Computed values

Q: What does PBE+D3(BJ) give for ordered Ge0.5Si0.5C (P-6m2, #187)?
A: The stiffness matrix element C33 is 33.07 GPa, the stiffness matrix element C44 is 8.95 GPa and the Voigt-Reuss-Hill Poisson ratio ν_VRH is 0.243.

Task: estimate the DFT (PBEsol) result for SiC (P3m1).
Answer: mean atomic volume 10.8 Å^3/atom
As measured, SiC (24-layer polytype, R3m) has a volume of 10.37 Å³/atom (diffraction).

Task: estimate the DFT-LDA result for Mg1 Ni1 P1 (F-43m, #216) (remark: without LO-TO splitting).
Answer: maximum zone-center phonon frequency (no LO-TO splitting) 332 cm-1

Q: What does DFT (PBEsol) give for Pt1 Si1 Ti1 (F-43m, #216)?
A: The compression modulus is 181 GPa.

Task: estimate the MS2 result for zinc blende boron nitride (under an applied pressure of 20 GPa).
Answer: calculated min. direct gap 10.04 eV
In the lab, BN (hexagonal (layered), P63/mmc) shows a smallest direct gap of 6.42 eV (film, 300 K, photocurrent excitation spectroscopy).

Task: estimate the DFT (PBEsol) result for fluorite-type AuIn2 (+3% (111) biaxial strain).
Answer: mean density of states in a window of roughly ±0.2 eV centred on EF 0.355 states/eV per atom, ⟨vF⟩ 11.17 10⁵ m/s, unscreened plasma energy averaged over polarisation directions 7.159 eV, intraband plasma frequency ωp (E ∥ ab) 7.234 eV, ħω_p,c 7.005 eV and product of resistivity and electron mean free path, averaged over directions 11.83 10⁻¹⁶ Ω m²

Q: What does r2SCAN meta-GGA give for Nb1 Zn2 (Fd-3m, #227)?
A: The compression modulus is 156 GPa.

Q: What does PET-MAD-S 1.6 (machine-learned potential) give for Cd1 Si1 Sr1 (P-6m2, #187)?
A: The Hill shear modulus is 31.10 GPa, the VRH Young's modulus is 75.91 GPa, the stiffness matrix element C11 is 118.5 GPa, the stiffness matrix element C12 is 33.91 GPa, the stiffness matrix element C13 is 19.94 GPa and the stiffness matrix element C33 is 55.33 GPa.

Q: What does DFT (PBEsol) give for As1 Si1 W1 (P4/nmm, #129)?
A: The compression modulus is 187 GPa.

Task: estimate the r2SCAN meta-GGA result for diplatinum silicide (Pt2Si) (I4/mmm, #139) (under an applied pressure of 3 GPa).
Answer: mean atomic volume 15.3 Å^3/atom
Measurements on Pt2Si (I4/mmm) at ambient pressure find a volume of 15.49 Å³/atom (diffraction).

Q: What does DFT (PBEsol) give for Al2 Mo1 Ti1 (I4/mmm, #139)?
A: The lowest q = 0 optical phonon frequency ν_opt (minus sign if imaginary) is 197.2 cm-1.

Task: estimate the PBE+rVV10L result for fluorite-type cobalt disilicide (Fm-3m, #225) (under uniaxial strain of -0.75% in the [001] direction).
Answer: mean density of states in a window of roughly ±0.2 eV centred on EF 0.348 states/eV per atom, ⟨vF⟩ 7.397 10⁵ m/s, E_strain 0.291 meV/atom and uniaxial stress (+ tensile, − compressive) -0.986 GPa